We ran MVS on Al2PtHf6 [P-62m, hexagonal] (+1.6% uniaxial strain parallel to [1-100]) and found that its DOS within ~0.2 eV of EF is 0.601 states/eV per atom. In experiments on unstrained Fe (bcc, Im-3m), the ordered moment is 2.2 μB (for Fe, 0 K, neutron diffraction). We ran TPSS on alpha-elemental iron (-2.4% uniaxial strain parallel to [111]) and found that its DOS within ~0.2 eV of EF is 0.847 states/eV per atom, its average Fermi velocity is 4.298 10⁵ m/s, its spin polarization near EF is 44.02 % and its largest on-site spin moment is 2.269 μ_B. We ran OFR2 on WAs2 [C2/m] (+2.4% biaxial strain in the (001) plane) and found that its DOS within ~0.2 eV of EF is 0.468 states/eV per atom. We ran SCAN+rVV10 on AlNi2Pd2 [I4/mmm, tetragonal] and found that its DOS within ~0.2 eV of EF is 0.625 states/eV per atom, its spin polarization near EF is -51.48 % and its largest on-site spin moment is 0.706 μ_B. We ran vdW-DF3-opt1 on PdNiAu6 [I4/mmm] and found that its DOS within ~0.2 eV of EF is 0.484 states/eV per atom. When ReVSe3Te [Pm, monoclinic] (under biaxial strain of -3% in the (001) plane, other dimensions fixed) is calculated with r2SCAN+D3(BJ), the DOS within ~0.2 eV of EF is 0.305 states/eV per atom, the ΔE vs. the undeformed cell is 27.55 meV atom⁻¹ and the average in-plane stress (tensile positive) is -7.292 GPa. We ran PBEsol on Cu2Pt2Co [P-3m1, trigonal] and found that its DOS within ~0.2 eV of EF is 0.802 states/eV per atom, its spin polarization near EF is -53.59 % and its largest on-site spin moment is 1.869 μ_B. When AlB3N3As [Pm, monoclinic] is calculated with LAK, the DOS within ~0.2 eV of EF is 0.123 states/eV per atom. We ran r²SCAN on Zn2PdY3 [P4/mmm, tetragonal] (-1.2% uniaxial strain parallel to [001]) and found that its DOS within ~0.2 eV of EF is 0.613 states/eV per atom, its ΔE vs. the undeformed cell is 0.818 meV atom⁻¹ and its uniaxial stress σ (positive in tension) is -0.855 GPa. As measured, HfN (Fm-3m) has a shear modulus of 202 GPa (cubic), a Young's modulus of 411 GPa (rock salt), a C11 of 679 GPa (295 K, neutron scattering) and a C12 of 119 GPa (rock salt). When rock-salt HfN [Fm-3m] is calculated with rev-vdW-DF2, the DOS within ~0.2 eV of EF is 0.294 states/eV per atom, the average Fermi velocity is 11.26 10⁵ m/s, the shear modulus (VRH average) is 159.7 GPa, the Hill-averaged Young's modulus is 402.6 GPa, the C11 is 626.9 GPa and the C12 is 107.2 GPa. When TaAu6Sb [P4/mmm] is calculated with r²SCAN, the DOS within ~0.2 eV of EF is 0.701 states/eV per atom, the C11 is 149.7 GPa, the C12 is 126.5 GPa, the C13 is 117.7 GPa, the C33 is 132.1 GPa and the C44 is -4.73 GPa. When ZnIrLaCa [Amm2, orthorhombic] (-1.5% uniaxial strain parallel to [001]) is calculated with r2SCAN+SOC, the DOS within ~0.2 eV of EF is 0.625 states/eV per atom and the average Fermi velocity is 3.611 10⁵ m/s.